Crystal & Space group & Case & Theory & Remark & Calculated band gap [eV] & experimental value \\
\hline
tetragonal ClFLi₂ & P4/mmm & - & MS2 & - & 7.11 & - \\
NaH & Fm-3m & - & GW (G₀W₀@PBE) & - & 6.13 & - \\
YScIn2N4 & Pmm2 & +0.8% uniaxial strain along [100] & hybrid DFT (HSE06) & - & 2.30 & - \\
monoclinic HfO₈Ti₃ & C2/m & shear strain of +1.2% between the [001] and [010] directions & GFN1-xTB (tight binding) & - & 1.41 & - \\
monoclinic AlBGa₂N₄ & Pm & biaxial ε_∥ = -3%, (001) plane & HSE06@PBE & - & 3.34 & - \\
paraelectric Bi₂Nb₂O₉Pb & - & P = 8 GPa & optB88-vdW & - & 1.31 & Bi2Nb2O9Pb (Cmc21): optical gap = 2.88 eV (at an unstated temperature, by diffuse reflectance, on a powder) \\
hexagonal HfSe₂ & P6₃/mmc & P = 2 GPa & hybrid DFT (HSE06) & - & 0.00 & HfSe2 (1T) at ambient pressure: band gap = 1.1 eV (indirect) \\
orthorhombic InN₆Sc₅ & Cmmm & shear strain of +3% between the [100] and [001] directions & DFT (PBE) & - & 0.29 & - \\
tetragonal CdSc₂Te₄ & I4̄ & - & PBE0 & - & 2.97 & - \\
BiSbCl & Cm & - & HSE06@PBE & - & 0.33 & - \\
FGeH₆P & - & freestanding sheet & DFT (r2SCAN) & doubtful & 4.77 & - \\
InGaAl2O6 & R3 & -1% biaxial strain in the (10-10) plane & PBE+D3(BJ) & - & 2.96 & - \\
orthorhombic Al₂AsGa₂Sb₃ & Fmm2 & - & HSE06@PBE & - & 0.82 & - \\
tetragonal AlAs₂Ga & P4̄m2 & - & DFT (PBEsol) & - & 1.06 & - \\
trigonal AlBN₂ & P3m1 & - & DFT (PBEsol) & - & 4.08 & - \\
ZnFeC2O6 & R-3 & - & DFT (PBE) & - & 0.00 & - \\
orthorhombic O₆Pb₂SnTi & Pmm2 & biaxial ε_∥ = +0.5%, (001) plane & B3LYP & - & 3.48 & - \\
TlInSe2 & I4/mcm & - & DFT (r2SCAN) & - & 1.04 & band gap = 1.21 eV (single crystal, indirect) \\
TiCrC2 & R-3m & - & LDA (VWN) & - & 0.00 & - \\
tetragonal LuO₄Ta & P4̄m2 & - & GW (G₀W₀@PBE) & doubtful & 2.34 & - \\
Sr3MgCoO6 & R-3c & spins alternating (0001) planes & PBE+U & - & 0.37 & - \\
zinc-blende SnC & F-43m & - & GW (G₀W₀@PBE) & - & 1.32 & - \\
monoclinic O₃SiZn & C2/m & +3% strain along [010], no Poisson relaxation & HSE06@PBE & - & 4.32 & - \\
orthorhombic BiNbO₆Pb₂ & Amm2 & - & HSE06@PBE & - & 2.45 & - \\
tetragonal Be₁₂Co & I4/mmm & biaxial ε_∥ = -0.5%, (001) plane & DFT (PBEsol) & - & 0.00 & - \\
monoclinic GeN₄Si₂ & Pm & - & HSE06@PBE & - & 4.99 & - \\
Mg4GeSiO8 & P3m1 & +1.6% uniaxial strain along [0001] & DFT (PBEsol) & - & 3.79 & - \\
MoS₂ & - & freestanding sheet & HSE06@PBE & - & 2.17 & - \\
orthorhombic O₆Pb₂TiZr & Amm2 & - & revTPSS & - & 2.25 & - \\
orthorhombic CNTaW & Pmm2 & - & DFT (LDA) & - & 0.00 & - \\
tetragonal SiTeZr & P4/nmm & biaxial ε_∥ = -0.5%, (100) plane & hybrid DFT (HSE06) & - & 0.00 & - \\
rhombohedral Cl₂CsK & R3̄m & - & DFT (LDA) & - & 4.87 & - \\